DFT results

Task: estimate the LDA result for TaReS2Se2 (P3m1) (remark: doubtful: it includes the strain energy of another functional's geometry).
Answer: formation enthalpy -0.67 eV/atom

Q: What does PET-OMat-S (machine-learned potential) give for orthorhombic TiHf4B5 (Immm)?
A: The bulk modulus B_0 is 167 GPa.

When Ir (Fm-3m) is measured, the product of resistivity and mean free path is 3.8 10⁻¹⁶ Ω m² (film, 295 K, by Fuchs' model, Fuchs-Sondheimer fit of resistivity against thickness).
Q: What does revTPSS give for face-centered cubic Ir?
A: The density of states within about 0.2 eV of the Fermi energy is 0.913 states/eV per atom, the average Fermi velocity is 7.882 10⁵ m/s, the Drude plasma energy ħω_p averaged over directions is 10.66 eV and the ρ × λ (directional average) is 3.707 10⁻¹⁶ Ω m².

Task: estimate the PBEsol result for khatyrkite (CuAl2).
Answer: density of states within about 0.4 eV of the Fermi energy 0.335 states/eV per atom

Q: What does PBE give for tetragonal AlInSc2N4 (P4/mmm)?
A: The electron effective mass is 0.29 m_0.

Task: estimate the PBEsol result for monoclinic Ge3Si3N8 (C2) (under biaxial strain of -2% in the (100) plane).
Answer: average in-plane normal stress (+ tensile, − compressive) -5.710 GPa

Q: What does PBEsol give for tetragonal InZn2AgSe4 (I-42m)?
A: The density is 5.614 g cm⁻³, the average distance from each atom to its closest neighbor is 2.493 Å, the a is 5.822 Å, the lattice parameter c is 11.68 Å and the average nearest-neighbor distance at the 4-coordinate Se site is 2.525 Å.

Q: What does PBEsol give for orthorhombic TiZrO4 (Pmn2_1)?
A: The electron effective mass is 0.93 m_0.